DFT results

compound	space group	case	expt.	method	remark	result
Cd₂HgTe₃	P3m1	-	-	LDA	-	bulk modulus 45 GPa
Ca₂RuO₄	Cmce	P = 12 GPa	Ca2RuO4 (Pbca) at ambient pressure: volume 12.69 Å³/atom (diffraction)	PBEsol	doubtful	volume 11.4 Å³/atom
PtNi2In	I-4m2	-	-	r2SCAN	-	average DOS within approximately ±0.2 eV of the Fermi level 1.247 states/eV per atom; average Fermi velocity 2.417 10⁵ m/s
In₈N₄P₂SbAs	Cm	-	-	PBEsol	-	volume 21.2 Å³/atom
FeB-type HfSi	Pnma	-	formation enthalpy -34 kcal/mol (298 K, listed as formation energy)	HSE06	-	ΔHf -0.88 eV per atom
IrCoNi2Si8	R-3m	at 6 GPa	-	MS-PBEl	-	calculated VBM–CBM gap 0.00 eV
ordered In₀.₅Ga₀.₅Bi	C2/m	(001) biaxial strain, ε = +2.4%	-	HSE06	-	average DOS within approximately ±0.2 eV of the Fermi level 0.315 states/eV per atom
SnPtS3Te	P3m1	+0.8% uniaxial strain along [11-20]	-	TPSS	-	average DOS within approximately ±0.2 eV of the Fermi level 0.240 states/eV per atom
Zn3Hg2SeTe4	R3m	-	-	r2SCAN	-	ΔHf -0.41 eV per atom
ordered Zr₀.₈Ti₀.₂S	C2/m	-	-	SevenNet-0 (machine-learned potential)	without LO-TO splitting	highest phonon wavenumber at q = 0 (without LO–TO splitting) 343 cm⁻¹
W₂CrMn	Fm3̄m	-	-	PBEsol	-	softest optical mode frequency at q = 0 (negative if unstable) 160.4 cm⁻¹
AlRhCu₂Ni₂	Imm2	-	-	PBEsol	-	softest optical mode frequency at q = 0 (negative if unstable) -33.20 cm⁻¹
Mg2Sn2P3As	C2	-	-	PBEsol	-	softest optical mode frequency at q = 0 (negative if unstable) 73.02 cm⁻¹
Tl2MnSnTe4	I-42m	+2% biaxial strain in the (001) plane	-	PBEsol+U	-	total magnetic moment per atom 0.00 Bohr magnetons per atom
Al₇As₄Sb₃	R3	+2.4% uniaxial deformation along [0001], cell otherwise fixed	-	HSE06	-	electron effective mass 0.32 m₀
γ-SeO₂	-	sheared by +1.8% between the [001] and [100] axes	-	TASK	-	calculated VBM–CBM gap 4.60 eV
MgBePb₂P₄	I4̄	-	-	r2SCAN	-	ΔHf -0.14 eV per atom
Pd₂CuPb	Pmmn	-	-	LDA	-	average DOS within approximately ±0.4 eV of the Fermi level 0.406 states/eV per atom
Lu₃HfN₄	Cmmm	-	-	MS-PBEl	-	average DOS within approximately ±0.2 eV of the Fermi level 0.128 states/eV per atom
CsAg₂TlSe₂	P3̄m1	-	-	HSE06	-	calculated smallest direct gap 0.995 eV; mh* (harmonic average over directions) 0.575 m₀
CsCl-type PdAl	-	+1% uniaxial deformation along [111], cell otherwise fixed	-	HSE06	-	calculated VBM–CBM gap 0.00 eV
CdCuZn₂Se₄	I4̄2m	-	-	PET-OMat-S (machine-learned potential)	-	volume 24.2 Å³/atom
Sr2SiGeH12	R-3m	+2.4% biaxial strain in the (0001) plane, other dimensions held	-	PBEsol	-	electron effective mass 0.30 m₀
Zr₂FeRh	Cmmm	-	-	PBEsol	-	average DOS within approximately ±0.2 eV of the Fermi level 0.699 states/eV per atom; spin polarisation in the vicinity of the Fermi level 30.18 %; maximum atom-resolved spin moment 1.003 μ_B